Computed values

Mn6FeCoNi4 (I4/mmm) by AM05 -> net magnetization 2.04 μ_B/atom
Mg2VTaN4 (P2/m), on the lattice of Mg2TiTaN4 by vdW-DF-cx -> net magnetization 0.18 μ_B/atom
Ba2EuCaMg2 (I4/mmm) by DFT (r2SCAN) (remark: not the ground state) -> net magnetization 1.29 μ_B/atom
KErTe2 (R-3m) by DFT (r2SCAN) (remark: doubtful: the cell isn't fully relaxed) -> net magnetization 0.75 μ_B/atom
Au7Co (Fm-3m) by hybrid DFT (HSE06) (remark: not the ground state) -> net magnetization 0.26 μ_B/atom
MoMn3Ge2C2 (P3m1) by DFT (r2SCAN) -> net magnetization 0.77 μ_B/atom
CrFeSe2 (P-4m2) by hybrid DFT (HSE06) (remark: not the ground state) -> net magnetization 1.41 μ_B/atom
ZrCuSiAs-type CeCuOSe (P4/nmm), on the lattice of CeCuOTe by PBEsol+SOC -> net magnetization 0.23 μ_B/atom
Au2CrO2 (P-3m1), -1% biaxial strain in the (0001) plane by HISS (remark: doubtful: the k-mesh, or the interpolation on it, may be too coarse) -> net magnetization 0.60 μ_B/atom
Y2TiNbGe2 (P-4m2) by DFT (r2SCAN) (remark: doubtful: two programs disagree under PBEsol) -> net magnetization 0.13 μ_B/atom
CrSiTe3 (R-3), +2.4% uniaxial strain along [1-100] by PBEsol+SOC -> net magnetization 0.60 μ_B/atom; vs experiment: unstrained CrSiTe3 (R-3): saturation moment per atom 0.572 μB (single crystal, 2 K, SQUID magnetometry)
Cu2NiSiO4 (P2/m), -1.6% uniaxial strain along [001] by AM05+U -> net magnetization 0.25 μ_B/atom
VS2 (R3m) by r2SCAN+D3(BJ)-ATM -> net magnetization 0.33 μ_B/atom
CrMn2Ni (Fm-3m), +2.4% biaxial strain in the (001) plane by DFT (PBEsol) (remark: doubtful) -> net magnetization 1.04 μ_B/atom
ScV3O4Cl4 (Fmm2) by r2SCAN+D3(BJ) -> net magnetization 0.50 μ_B/atom
FePtCu2 (P4mm), on the lattice of FeNiCu2 by DFT (LDA) -> net magnetization 0.62 μ_B/atom